Calculated properties

## orthorhombic Ba<sub>2</sub>SrF<sub>6</sub> (Immm, No. 71)
PBE0 results
calculated smallest direct gap: 9.522 eV

## orthorhombic Al<sub>3</sub>SbTe<sub>2</sub> (Immm, No. 71)
r²SCAN results
formation energy: -0.18 eV per atom

## tetragonal HfIrGa<sub>5</sub> (P4/mmm, No. 123)
PET-OMat-S (machine-learned potential) results
formation energy: -0.40 eV per atom

## hexagonal HfPdIn (P6<sub>3</sub>/mmc, No. 194)
WC results
density of states within about 0.2 eV of the Fermi level: 0.547 states/eV per atom

## ilmenite-type zinc metasilicate (R-3, No. 148)
PET-OMAD-S (machine-learned potential) results
volume: 9.0 Å³ per atom
measured: ZnSiO3 (C2/c): volume 11.05 Å³/atom (diffraction)

## tetragonal PbSnZn<sub>2</sub>Te<sub>4</sub> (I-4, No. 82)
BEEF-vdW results
volume: 38.5 Å³ per atom

## Ga4P2AsSb (P3m1)
PBEsol results
remark: without LO-TO splitting
highest zone-center phonon: 357 cm⁻¹

## tetragonal ordered Mg<sub>0.25</sub>Cd<sub>0.25</sub>Hg<sub>0.5</sub>S (I-42m, No. 121)
PET-OMAD-S (machine-learned potential) results
shear modulus (Hill average): 16.51 GPa
Young's modulus (Hill average): 45.27 GPa
elastic constant C11: 71.30 GPa
elastic constant C12: 52.67 GPa
elastic constant C13: 52.13 GPa
elastic constant C33: 68.06 GPa

## trigonal TeAsBr (P3m1, No. 156), lattice fixed to that of TeAsCl
r2SCAN+D3(BJ) results
lowest optical phonon at the zone centre (negative if imaginary): 82.25 cm⁻¹

## Bi2ScInO (P4/mmm)
r²SCAN results
density: 8.354 g/cm³
mean distance to the nearest neighbour: 2.566 Å
lattice constant a: 5.384 Å
lattice constant c: 4.072 Å
mean distance from the Bi site to its 2 nearest neighbours: 2.692 Å

## tetragonal SrPdAl<sub>3</sub> (I4mm, No. 107)
PET-OMat-S (machine-learned potential) results
shear modulus (Hill average): 30.50 GPa
Young's modulus (Hill average): 79.47 GPa
elastic constant C11: 101.6 GPa
elastic constant C12: 39.16 GPa
elastic constant C13: 55.22 GPa
elastic constant C33: 105.1 GPa

## Rh5Cu (P4/mmm)
r2SCAN+SOC results
volume: 13.4 Å³ per atom